compound & symmetry & system & functional & remark & result & experimental value \\
\hline
ordered Zr$_{0.5}$Ti$_{0.5}$Si$_2$ & No. 38 & - & LDA & doubtful: it includes the strain energy of another functional's geometry & ΔH$_f$ -0.70 eV atom⁻¹ & - \\
L12 FeNi$_3$ & - & - & EAM (force field) & - & bulk elastic modulus 159 GPa & - \\
TaMoIrCo$_5$ & No. 38 & +3% (001) biaxial strain & SevenNet-0 (machine-learned potential) & - & mean atomic volume 12.7 Å³/atom & - \\
LiC & No. 71 & (001) plane strained biaxially by +2.4%, remaining dimensions unchanged & HSE06@PBE & - & computed smallest direct gap 4.722 eV & - \\
ordered LiTa$_{0.5}$Nb$_{0.5}$O$_3$ & No. 148 & under uniaxial strain of +3% in the [11$\bar{2}$0] direction & PBE & - & elastic strain energy 6.100 meV/atom; tension-positive uniaxial stress 6.335 GPa & - \\
ordered Mg$_{0.5}$Zn$_{0.5}$O & No. 115 & -0.8% (110) biaxial strain & PBE & - & m$_e$* 0.27 mₑ & - \\
InGaNAs & R3m & - & PBEsol & doubtful & Fermi-surface average of v$_F$ 3.497 10⁵ m/s & - \\
CoNiSi & F-43m & - & PBE & - & ρ 6.280 g/cm^3; average distance from each atom to its closest neighbor 2.322 Å; unit-cell parameter a 5.362 Å; average Co-site bond length (4 nearest neighbors) 2.322 Å & - \\
ordered Hf$_{0.25}$Zr$_{0.25}$Ti$_{0.5}$O$_2$ & No. 12 & - & r²SCAN & - & m$_e$* 0.98 mₑ & - \\
Cs$_2$PbSnI$_6$ & No. 123 & - & PBE & - & reciprocal of the direction-averaged inverse hole effective mass 0.098 mₑ & - \\
ordered MgS$_{0.8}$Se$_{0.2}$ & No. 139 & - & LDA & - & computed smallest direct gap 2.582 eV & - \\
WC-type tantalum nitride & - & - & r²SCAN & - & mean atomic volume 10.8 Å³/atom & volume 10.78 Å³/atom (diffraction) \\
Eu$_4$Sm$_5$Ga$_4$ & No. 87 & - & PBE+U & - & ΔH$_f$ -0.34 eV atom⁻¹ & - \\
WMoN & No. 160 & under 6 GPa & PBEsol & - & unit-cell parameter a 2.859 Å; c lattice constant 14.84 Å; ρ 13.94 g/cm^3; average distance from each atom to its closest neighbor 2.130 Å; shortest Mo–neighbor distance in the first coordination shell 2.129 Å; longest Mo–neighbour distance in the first coordination sphere 2.129 Å & - \\
CdBe3S2Te2 & Cmm2 & - & r²SCAN & - & m$_e$* 0.32 mₑ & - \\
ordered Hf$_{0.75}$Zr$_{0.25}$O$_2$ & No. 111 & +1% (001) biaxial strain & PBE & - & computed smallest direct gap 4.342 eV & - \\